According to GGA-PBE, MnCoSb4 (P2/m) (remark: doubtful: it includes the strain energy of another functional's geometry) has an E_form of 0.03 eV/atom.
According to r2SCAN+rVV10, TaHfC2 (#123) (remark: doubtful: it includes the strain energy of another functional's geometry) has an E_form of -0.98 eV/atom.
According to GGA-PBEsol, In6As5P (#8) (remark: doubtful: it includes the strain energy of another functional's geometry) has an E_form of -0.18 eV/atom.
According to MACE-MPA-0 (machine-learned potential), NbC (#194) has an E_form of -0.48 eV/atom. When NbC (Fm-3m) is measured, the formation enthalpy is -141 kJ/mol.
At the GGA-PBEsol level, In5N2P3 (Imm2) shows an E_form of -0.03 eV/atom.
According to GGA-PBE, AlGaP2 (#156) has an E_form of -0.52 eV/atom.
At the SevenNet-l3i5 (machine-learned potential) level, GeSi3C (Cm) (remark: doubtful: it relaxed to a cell whose proportions differ from the given one's by over 8%) shows an E_form of 0.24 eV/atom.
According to LAK, Nb2Cd3SbP3 (R3m) (remark: doubtful: it includes the strain energy of another functional's geometry) has an E_form of -0.02 eV/atom.